First-principles data

Si2N2ICl [P21] was studied in HSE06 hybrid DFT, where its theoretical band gap equals 5.03 eV.

Ca3Ga2Si4 [P-62m] was studied in r2SCAN meta-GGA, where its theoretical band gap equals 0.00 eV.

Within r2SCAN meta-GGA, SrPtIr2O6 [C2/m] is found to have a theoretical band gap of 1.39 eV.

Within r2SCANh, CsLiTeO3 [R3m] is found to have a theoretical band gap of 3.87 eV.

PbCl2-type BaBrCl was studied in HSE06 hybrid DFT, where its theoretical band gap equals 5.62 eV.

Within HSE06 hybrid DFT, Ba3Sc2O5Te [P4/mmm] is found to have a theoretical band gap of 2.70 eV.

Cs2Pb2O3 [I213] was studied in r2SCAN meta-GGA, where its theoretical band gap equals 2.08 eV.

PdPt3S4 [P42/m] was studied in r2SCAN+rVV10, where its theoretical band gap equals 0.49 eV.

Within GW (G0W0 from r2SCAN), Ca2MgN2 [Cmc21] is found to have a theoretical band gap of 2.86 eV.

Within HSE06 hybrid DFT, LaTiNbO6 [Cm] is found to have a theoretical band gap of 4.84 eV.

NaBaInAs2 [Cmc21] was studied in HSE06 hybrid DFT, where its theoretical band gap equals 0.84 eV.

Zn2SnGeN4 [Pmn21] was studied in r2SCAN meta-GGA, where its theoretical band gap equals 1.03 eV.

NaNbSe2 [P63/mmc] was studied in r2SCAN+rVV10, where its theoretical band gap equals 0.69 eV.

Within HSE06 hybrid DFT, LuOAt [Pmmn] is found to have a theoretical band gap of 3.26 eV.

Within HSE06 hybrid DFT, 2H-WTe2 is found to have a theoretical band gap of 1.27 eV. In the lab, WTe2 (1T' monolayer, Pmn21) shows a band gap of 0.06 eV (monolayer, film, doped, ARPES).

Within HSE06 hybrid DFT, rhombohedral ZnIn2S4 is found to have a theoretical band gap of 1.10 eV. When it is measured, the band gap is 2.86 eV (300 K, direct, allowed, optical).